GW (G0W0 from r2SCAN) gives copper silver sulfide (space group Pnma) a calculated min. direct gap of 1.05 eV, a Z$_{VBM}$ of 0.71, a QP weight at the CBM of 0.74, a calculated fundamental gap including spin–orbit effects of 1.06 eV and a calculated direct gap E$_g$,dir with spin-orbit coupling included of 1.06 eV. As measured, AgCuS (room-temperature orthorhombic (beta), Cmc21) has a band gap of 0.9 eV (optical diffuse reflectance). DFT-HSE06 gives LaCe$_2$O$_4$I (space group P4/mmm) a calculated min. direct gap of 1.90 eV. evGW0 predicts that AgAsSe2 (space group R-3m) (on the r2SCAN structure) has a calculated min. direct gap of 1.13 eV. When AgAsSe2 (rocksalt (B1), Fm-3m) is measured, the band gap is 0.9 eV. GW (G0W0 from r2SCAN) predicts that La$_4$Zr$_3$O$_{12}$ (space group P$\bar{1}$) has a calculated min. direct gap of 5.92 eV, a calculated fundamental gap including spin–orbit effects of 5.82 eV and a calculated direct gap E$_g$,dir with spin-orbit coupling included of 5.92 eV. GW (G0W0 from r2SCAN) predicts that Cu3NbTeSe3 (space group R3m) has a calculated min. direct gap of 2.52 eV, a calculated fundamental gap including spin–orbit effects of 1.98 eV and a calculated direct gap E$_g$,dir with spin-orbit coupling included of 2.51 eV. G0W0 from r2SCAN gives indium orthovanadate-III (using the r²SCAN-relaxed structure) a calculated min. direct gap of 5.18 eV. GW (G0W0 from HSE06) gives Cu$_2$CdGeTeSe$_3$ (space group Cm) a calculated min. direct gap of 1.05 eV, a calculated fundamental gap including spin–orbit effects of 0.99 eV and a calculated direct gap E$_g$,dir with spin-orbit coupling included of 0.99 eV. GW (G0W0 from r2SCAN) gives Ca$_2$CuZn$_2$P$_3$ (space group P6$_3$/mmc) a calculated min. direct gap of 1.39 eV, a calculated fundamental gap including spin–orbit effects of 1.10 eV and a calculated direct gap E$_g$,dir with spin-orbit coupling included of 1.37 eV.